Experimentally, InS (Pnnm) has a volume of 23.29 Å³/atom (diffraction). We ran PET-OMat-S+D3(BJ) (machine-learned potential) on InS (R3m) and found that its volume is 26.2 Å³/atom. When Ge2GaSbTe5 (Cm) is calculated with DFT-r2SCAN, the volume is 31.5 Å³/atom. We ran DFT-PBEsol on NbMoN2 (P3m1) (external pressure of 4 GPa) and found that its volume is 12.1 Å³/atom. We ran PET-MAD-S 1.6 (machine-learned potential) on ordered Hf0.6Zr0.4N (C2/m) and found that its volume is 11.9 Å³/atom. We ran SevenNet-0 (machine-learned potential) on Ag2MnSnS4 (I-42m) and found that its volume is 24.1 Å³/atom. We ran DFT-PBE on Ca4Nb2O9 (P-3m1) and found that its volume is 14.5 Å³/atom. We ran DFT-PBE on Au3Bi2PS6 (P-3m1) and found that its volume is 20.6 Å³/atom. Measurements on unstrained ZrO2 (Pca21) find a volume of 11.28 Å³/atom (diffraction). We ran DFT (LDA) on zirconia (ZrO2) (Pca2_1) (-1.2% uniaxial deformation along [100]) and found that its volume is 11.0 Å³/atom.